Computed values

Compound; Symmetry; Case; Method; Result; expt.
tetragonal ordered Mg0.5Zn0.5O; No. 123; at a pressure of 5 GPa; LMBJ; calculated min. direct gap 5.656 eV; Mg0.5Zn0.5O (alloy, P63mc): band gap = 4.5 eV (film)
monoclinic SrMgO4; No. 5; -; HSE06; calculated min. direct gap 5.467 eV; -
orthorhombic Na2PbI4; No. 65; -; TASK; calculated min. direct gap 4.361 eV; -
orthorhombic Rb4HCl3; No. 65; at a pressure of 2 GPa; M11; calculated min. direct gap 9.439 eV; -
TlInRuH6; P312; -; HSE06; "calculated min. direct gap 2.374 eV; G_VRH 18.55 GPa; VRH Young's modulus 48.80 GPa; C11 104.1 GPa; C12 61.01 GPa; C13 15.32 GPa"; -
tetragonal Pb6MgSe7; No. 139; -; r2SCAN; calculated min. direct gap 0.913 eV; -
rhombohedral CaPbSe2; No. 166; -; HSE12; calculated min. direct gap 2.231 eV; -
wurtzite LiF; No. 186; -; r2SCANh; calculated min. direct gap 9.630 eV; LiF (Fm-3m): band gap = 13.6 eV (direct, at zone centre)
rhombohedral ordered GeS0.25Se0.25Te0.5; No. 160; at a pressure of 3 GPa; WC; calculated min. direct gap 0.453 eV; -
monoclinic GaAlS2Se; No. 8; (100)-plane biaxial strain: +0.5%; HSE12; "calculated min. direct gap 3.450 eV; ΔE vs. the undeformed cell 0.319 meV/atom; ⟨σ∥⟩ (tension positive) 0.436 GPa"; -
orthorhombic Mg2SiO4; No. 74; -; SCAN0; calculated min. direct gap 7.084 eV; Mg2SiO4 (forsterite, Pnma): band gap = 7.8 eV
orthorhombic ZrSi2C3; No. 44; -; rSCAN; calculated min. direct gap 0.612 eV; -
trigonal Hf2N2Se; No. 164; -; GW (G0W0 from PBE); calculated min. direct gap 2.526 eV; -
monoclinic CaPbSn2Te4; No. 10; -; HSE06; calculated min. direct gap 0.894 eV; -
monoclinic Ti2HgCl4; No. 12; at a pressure of 2 GPa; HISS+SOC; calculated min. direct gap 0.993 eV; -
Pb4CdSTe4; R-3m; -; HSE06; calculated min. direct gap 1.089 eV; -
monoclinic Y2Zr2O7; No. 12; -; HSE06; calculated min. direct gap 6.027 eV; -
rhombohedral CdZrN2; No. 166; -; HSE06; "calculated min. direct gap 3.337 eV; harmonic mean of the directional hole effective masses 0.573 m0"; -
tetragonal Li2TlGaTe4; No. 82; uniaxial strain ε = +2% along [001]; HSE06; calculated min. direct gap 1.705 eV; -
In4AlPAs4; Imm2; at 3 GPa; vdW-DF-cx; calculated min. direct gap 0.354 eV; -
monoclinic Na2MgZrS4; No. 10; lattice fixed to that of Na2MgZrSe4; MS0; calculated min. direct gap 1.844 eV; -
orthorhombic MgSiN2; No. 33; (001)-plane biaxial strain: +1.6%, cell clamped out of plane; M06-SX; calculated min. direct gap 6.036 eV; MgSiN2 (Pna21): smallest direct gap = 6.35 eV (film, optical transmittance)
orthorhombic GeClI; No. 62; -; optB88-vdW; calculated min. direct gap 2.546 eV; -
tetragonal ordered In0.5Ga0.5As0.5P0.5; No. 115; uniaxial strain ε = +1.5% along [001]; r2SCAN+D3(BJ)-ATM; calculated min. direct gap 0.835 eV; -
trigonal ordered Cs0.5K0.5AgTe; No. 164; -; LDA; calculated min. direct gap 0.294 eV; -
tetragonal Cu3Sc3SiSe8; No. 81; -; HSE06; calculated min. direct gap 2.531 eV; -
rhombohedral MgLu2SiO6; No. 148; -; HSE06; calculated min. direct gap 6.980 eV; -
monoclinic ordered InAs0.75P0.25; No. 8; -; B1WC; calculated min. direct gap 0.593 eV; -
orthorhombic NaKAuAs; No. 40; -; SCAN+rVV10; calculated min. direct gap 1.043 eV; -
chalcopyrite-type CuPN2; -; uniaxial strain ε = -1.2% along [001]; HSE06; calculated min. direct gap 3.652 eV; -
rhombohedral CsGeF3; No. 161; -; evGW0@PBEsol; calculated min. direct gap 7.383 eV; -
cubic Ba2AuSb; No. 225; -; GLLB-SC; calculated min. direct gap 1.907 eV; -